DFT results

crystal & space group & case & method & remark & result & experiment \\
\hline
silver strontium tin chloride Ag₂SrSnCl₆ & #146 & - & r²SCAN & without LO-TO splitting & ω_max(Γ) 219 cm^-1 & - \\
strontium zinc nitride Sr₂ZnN₂ & #12 & - & GGA-PBEsol & - & atomic volume 18.6 Å3/atom & Sr2ZnN2 (I4/mmm): volume = 19.24 Å³/atom (diffraction) \\
YInGaAlN₄ & #6 & - & HISS & - & shear sound speed (polycrystalline) 3.410 km/s; θD from the mean sound velocity 480.7 K & - \\
intermetallic TiCuZnIn & #216 & - & HSE & - & K0 110 GPa & - \\
Ga₃AlAs₂Sb₂ & #25 & +1.6% biaxial strain parallel to (100) & r²SCAN & - & calculated lowest direct bandgap 0.261 eV & - \\
intermetallic Zr₂FeIn & #123 & - & GGA-PBEsol & without LO-TO splitting & ω_max(Γ) 202 cm^-1 & - \\
SrNi3ZnAl & P2/m & - & MACE-MPA-0 (machine-learned potential) & - & K0 82 GPa & - \\
calcium zinc copper germanide CaZnCuGe₂ & #119 & - & GGA-PBEsol & - & elastic stiffness constant C33 162.5 GPa; elastic stiffness constant C44 45.20 GPa; direction-averaged ωp 4.868 eV; in-plane Drude plasma frequency 5.184 eV; c-axis Drude plasma frequency 4.164 eV; ρ0λ averaged over transport directions 19.07 10⁻¹⁶ Ω m² & - \\
HfNF & #166 & - & PET-MAD-S 1.6 (machine-learned potential) & - & arithmetic mean of the Voigt and Reuss shear moduli 64.76 GPa; Hill Young's modulus EH 175.0 GPa; elastic stiffness constant C11 330.0 GPa; elastic stiffness constant C12 156.8 GPa; elastic stiffness constant C13 139.0 GPa; elastic stiffness constant C33 257.0 GPa & - \\
K2CaTa2O7 & I4/mmm & - & HSE & - & calculated E_gap 3.53 eV & - \\
In₂B₄As₃Bi₃ & #156 & - & GGA-PBEsol & - & elastic stiffness constant C44 33.13 GPa; ν_VRH 0.262; polycrystalline longitudinal sound velocity 4.162 km/s; shear sound speed (polycrystalline) 2.363 km/s; θD from the mean sound velocity 280.7 K & - \\
magnesium zinc cadmium telluride MgZnCd₅Te₇ & #8 & - & vdW-DF2 & - & conduction-band effective mass 0.04 m_e & - \\
scandium bismuth vanadium oxide ScBiV₂O₈ & #119 & - & DFT-LDA & - & conduction-band effective mass 1.22 m_e & - \\
Zr4Ni4AlGaSb2 & I-4 & - & HSE & - & highest Γ-point phonon frequency of the simulation cell 327.6 cm^-1; formation energy referenced to the I4̄2d phases of Zr₂Ni₂GaSb and Zr₂Ni₂AlSb 0.196 meV atom⁻¹ & - \\
CsPN₂ & #227 & - & HSE & - & lattice constant a 7.592 Å; crystal density 5.825 g/cc; ⟨dNN⟩ 2.020 Å & - \\
InAl₃P₂Sb₂ & #156 & - & GGA-PBEsol & - & wavenumber of the lowest-lying optical phonon at the Brillouin zone centre (negative if imaginary) 40.02 cm^-1 & - \\
chromium molybdenum vanadium nitride Cr₂MoVN₄ & #156 & +2.4% biaxial strain parallel to (0001) & r²SCAN & without LO-TO splitting & ω_max(Γ) 620 cm^-1 & - \\
intermetallic Ti₂Zn & #189 & - & HSEsol & doubtful: the cell's symmetry or starting geometry may have kept it from a lower structure & DOS near EF (about ±0.2 eV) 1.015 states/eV per atom & - \\
Cs₂Mg₄Se₃S & #38 & - & r²SCAN & - & atomic volume 30.4 Å3/atom & - \\
intermetallic Pd₂CuAl₃ & #123 & - & HSE & - & wavenumber of the lowest-lying optical phonon at the Brillouin zone centre (negative if imaginary) 89.99 cm^-1 & - \\
lead cadmium tin sulfide Pb₃CdSnS₅ & #160 & uniaxially strained by +0.5% along [0001] & HSE & without LO-TO splitting & ω_max(Γ) 247 cm^-1 & - \\
potassium thallium sulfide KTlS & #156 & - & DFT-LDA & - & θD from the mean sound velocity 154.7 K & - \\
Cd₂SiS₄ & #121 & with the lattice vectors of Hg₂SiS₄ & HSE & - & calculated E_gap 3.20 eV & - \\
PbCdSSe & #186 & with the lattice vectors of HgCdSSe & HSE & without LO-TO splitting & ω_max(Γ) 337 cm^-1 & - \\